First-principles data

When triclinic HfMoPt8 (P-1) (+1.2% uniaxial strain along [001]) is calculated with vdW-DF, the near-Fermi-level density of states (DOS, window half-width ≈ 0.2 eV) is 1.089 states/eV per atom, the energy relative to the unstrained structure is 1.423 meV/atom and the uniaxial stress σ (positive in tension) is 2.304 GPa.
We ran GGA-PBEsol on orthorhombic InGaS2 (I222) and found that its formation enthalpy is -0.47 eV per atom.
We ran MACE-MPA-0 (machine-learned potential) on orthorhombic Sn9Si3O16 (C222) and found that its K_0 is 69 GPa.
We ran PET-OMat-S (machine-learned potential) on trigonal In2PSb (P3m1) (P3m1 order with 38% unlike pairs) and found that its K_0 is 44 GPa.
We ran GGA-PBEsol on tetragonal TiVO4 (P-421m) (-1.5% biaxial strain in the (100) plane) and found that its c-axis length is 5.698 angstrom, its volumetric mass density is 4.526 g/cm³, its nearest-neighbor distance averaged over all atoms is 1.897 angstrom, its distance from vanadium to the closest atom in its first coordination shell is 1.875 angstrom, its largest V–ligand distance in the first coordination shell is 1.941 angstrom and its lattice strain Δd/d_0 of the (100) planes is 1.856 %.
When a freestanding sheet of Mo2S3Te (-3% biaxial strain in its plane) is calculated with GLLB-SC, the hole effective mass (harmonic mean over directions) is 5.386 mₑ.
When rhombohedral KO3Br (R3m) is calculated with r²SCAN, the calculated bandgap is 4.24 eV.
We ran GGA-PBE on tetragonal Y3Ti3Al2C2 (P4mm) and found that its a-axis length is 4.535 angstrom, its c-axis length is 9.126 angstrom, its volumetric mass density is 4.319 g/cm³, its nearest-neighbor distance averaged over all atoms is 2.361 angstrom, its distance from yttrium to the closest atom in its first coordination shell is 2.277 angstrom and its largest Y–ligand distance in the first coordination shell is 2.308 angstrom.
When monoclinic InGaAlP3 (Cm) (-0.75% biaxial strain in the (100) plane) is calculated with HSE06@PBE, the calculated minimum direct energy gap is 2.289 eV.
We ran PET-OMAD-S (machine-learned potential) on rhombohedral LiSbTe2 (R-3m) (-3% biaxial strain in the (0001) plane, other dimensions held) and found that its energy relative to the unstrained structure is 13.36 meV/atom and its ⟨σ_∥⟩ (tension positive) is -2.682 GPa.
We ran DFT-LDA on B1 AlSb and found that its near-Fermi-level density of states (DOS, window half-width ≈ 0.2 eV) is 0.568 states/eV per atom and its mean Fermi velocity ⟨v_F⟩ is 9.038 10⁵ m/s.
We ran GGA-PBE on tetragonal MnPt6Ni5 (P4/mmm) (-1% biaxial strain in the (001) plane) (remark: doubtful) and found that its energy relative to the unstrained structure is 1.929 meV/atom.
We ran GGA-PBE on fluorite-type NiSi2 and found that its K_0 is 143 GPa.
When rhombohedral Ti3W3Ru7 (R3m) is calculated with GGA-PBEsol, the near-Fermi-level density of states (DOS, window half-width ≈ 0.4 eV) is 1.188 states/eV per atom.
We ran HSE on ZnGeN2 (P3m1) and found that its calculated bandgap is 0.58 eV. In the lab, ZnGeN2 (Pna21) shows a band gap of 3.2 eV (powder, diffuse reflectance at room temperature).
We ran rigid-ion Morse (force field) on monoclinic Mg3Zn5O8 (Cm) and found that its volume per atom is 11.8 A^3/atom.
When tetragonal Ga2S2Te (I41md) (+3.6% biaxial strain in the (001) plane, other dimensions held) is calculated with GGA-PBEsol, the softest optical mode frequency at q = 0 (negative if unstable) is 40.38 cm⁻¹, the average ε_∞ is 6.413, the orientationally averaged refractive index in the long-wavelength limit is 2.533 and the optical birefringence (extraordinary minus ordinary) is -0.135.
We ran GGA-PBE on tetragonal BaSrHf2O6 (P4/mmm) and found that its volume per atom is 14.5 A^3/atom.
We ran GGA-PBEsol on rhombohedral ZrTa6C7 (R-3m) and found that its formation enthalpy is -0.73 eV per atom.
When Cd3ZnTe4 (P3m1) is calculated with PET-OMat-S (machine-learned potential) (remark: without LO-TO splitting), the ω_max(Γ) is 169 cm⁻¹.
We ran PET-OMat-S (machine-learned potential) on rhombohedral Hf2Zr2NbN5 (R-3m) and found that its elastic constant C44 is 173.3 GPa, its Hill-averaged Poisson ratio is 0.275, its v_L (polycrystal) is 6.526 km s⁻¹, its aggregate shear-wave velocity V_S is 3.633 km s⁻¹ and its θ_D from elastic constants is 530.1 K.
When orthorhombic CaCuOS (Pmmm) is calculated with SCAN, the mean Fermi velocity ⟨v_F⟩ is 6.658 10⁵ m/s.
When monoclinic MgCdZn2O4 (Pm) is calculated with MACE-MPA-0 (machine-learned potential), the Hill shear modulus is 31.98 GPa, the polycrystalline Young's modulus (Hill) is 87.32 GPa, the Hill-averaged Poisson ratio is 0.365, the v_L (polycrystal) is 5.413 km s⁻¹, the aggregate shear-wave velocity V_S is 2.495 km s⁻¹ and the θ_D from elastic constants is 352.4 K.
We ran GGA-PBE on tetragonal WReO6 (P4/mmm) (at 3 GPa) and found that its volume strain ε_V is -1.231 %.